DFT results

compound, symmetry, case, method, remark, result, experiment
BaSb2O6, "Pbam, no. 55", -, LAK, -, "calculated direct gap Eg,dir 2.622 eV", -
Mg2Cd2S3Se, "Pmm2, no. 25", under 3 GPa pressure, sX-LDA, -, "calculated direct gap Eg,dir 2.500 eV", -
ordered Ga0.625Al0.375As, "P3m1, no. 156", -, DSH, -, "calculated direct gap Eg,dir 1.902 eV", -
In2KCsO2, "Cm, no. 8", shear strain of +1.2% between the [001] and [010] directions, HSE06 hybrid DFT, -, "calculated direct gap Eg,dir 1.935 eV; E(ε) − E(0) 0.241 meV per atom; shearing stress (τ) 0.187 GPa", -
Al2BaSiSe6, "P1, no. 1", (010) plane strained biaxially by +2.4%, HSE06 hybrid DFT, -, "calculated direct gap Eg,dir 3.507 eV; E(ε) − E(0) 4.785 meV per atom; average in-plane normal stress (+ tensile, − compressive) 1.127 GPa", -
AlGa2Sb2As, "Imm2, no. 44", -, HSE06 hybrid DFT, -, "calculated direct gap Eg,dir 1.297 eV; directionally averaged hole effective mass (harmonic mean) 0.147 m0", -
ordered In0.4Al0.6Sb, "R3m, no. 160", -, HISS, -, "calculated direct gap Eg,dir 1.660 eV", -
Zn3Hg2Cd3S8, "P3m1, no. 156", under 1.5 GPa pressure, r2SCAN+SOC, -, "calculated direct gap Eg,dir 1.023 eV", -
Zn2BeMgTe4, "R3m, no. 160", -, r2SCAN meta-GGA, -, "calculated direct gap Eg,dir 2.201 eV", -
Ga5InP5Sb, "P3m1, no. 156", -, HSE06 hybrid DFT, -, "calculated direct gap Eg,dir 0.491 eV", -
CdB2GeO6, "R-3, no. 148", -, LDA+U, -, "calculated direct gap Eg,dir 3.798 eV", -
Lu2O2Se, "P-3m1, no. 164", lattice parameters set to Y2O2Se values, HSE06 hybrid DFT, -, "calculated direct gap Eg,dir 2.872 eV", -
shcherbinaite (V2O5), -, uniaxially strained by +1.5% along [010], evGW0@r2SCAN, -, "calculated direct gap Eg,dir 4.360 eV", "unstrained V2O5 (Pmmn): smallest direct gap 2.3 eV (powder, diffuse reflectance)"
MgZnS2, P-4m2, "+2% biaxial strain in the (001) plane, other dimensions held", mBJ, -, "calculated direct gap Eg,dir 4.053 eV", -
PbSnTl2Te3, "Cm, no. 8", -, r2SCAN meta-GGA, -, "calculated direct gap Eg,dir 0.873 eV", -
CsN3, "P4/mmm, no. 123", -, DFT-LDA, -, "calculated direct gap Eg,dir 3.840 eV", -
kesterite SnZnAg2Te4, -, (001) plane strained biaxially by +0.75%, GW (G₀W₀@HSE06), -, "calculated direct gap Eg,dir 0.962 eV", -
CuKTe, "P-6m2, no. 187", -, TASK, -, "calculated direct gap Eg,dir 1.722 eV", -
Al3GaZn2O8, "R-3m, no. 166", "(0001) biaxial strain, ε∥ = +2.4%, ε⊥ = 0", HSE06 hybrid DFT, -, "calculated direct gap Eg,dir 5.101 eV", -
In2Al5Sb4As3, R3m, -, GAM, doubtful: the gap is so narrow that the bands may be crossed or inverted, "calculated direct gap Eg,dir 0.133 eV", -
SnPb3S4, "P4/mmm, no. 123", -, HSE06 hybrid DFT, -, "calculated direct gap Eg,dir 0.262 eV", -
ordered InSe0.75S0.25, "R3m, no. 160", uniaxially strained by -0.5% along [11-20], HSE06+D3(BJ), -, "calculated direct gap Eg,dir 1.279 eV; E(ε) − E(0) 0.143 meV per atom; applied uniaxial stress (σ > 0 for tension) -0.333 GPa", -
Mg4RbP3, "P4/mmm, no. 123", -, TASK, -, "calculated direct gap Eg,dir 2.551 eV", -
LaTlF4, "P4/mmm, no. 123", -, WC, -, "calculated direct gap Eg,dir 4.393 eV", -
Al4NP3, "Amm2, no. 38", under 8 GPa pressure, TASK, -, "calculated direct gap Eg,dir 0.471 eV", -
4H-SnS2, -, "(0001) biaxial strain, ε∥ = +4.5%, ε⊥ = 0", DD-RSH-CAM, -, "calculated direct gap Eg,dir 2.160 eV", unstrained SnS2 (P-3m1): smallest direct gap 2.88 eV (optical measurement)
PdSe2Br6, "P-1, no. 2", -, evGW@r2SCAN, -, "calculated direct gap Eg,dir 3.042 eV", -
GeO2, "I-4m2, no. 119", -, r2SCAN meta-GGA, -, "calculated direct gap Eg,dir 4.514 eV", "GeO2 (rutile, P42/mnm): band gap 4.68 eV"
PbTl2HgCl4, "C2/m, no. 12", (100) plane strained biaxially by -2%, GW (G₀W₀@HSE06), -, "calculated direct gap Eg,dir 3.981 eV", -
TaAlPb2O6, "P4/mmm, no. 123", -, r2SCANh, -, "calculated direct gap Eg,dir 2.555 eV", -
zinc-blende SiGe, F-43m, -1.2% biaxial strain in the (110) plane, HSE06 hybrid DFT, -, "calculated direct gap Eg,dir 2.709 eV; E(ε) − E(0) 3.931 meV per atom; average in-plane normal stress (+ tensile, − compressive) -2.520 GPa", -
Hg2Cd2Mg2TeS5, "C2, no. 5", uniaxially strained by +3% along [010], HSE06 hybrid DFT, -, "calculated direct gap Eg,dir 1.544 eV; E(ε) − E(0) 2.043 meV per atom; applied uniaxial stress (σ > 0 for tension) 0.873 GPa", -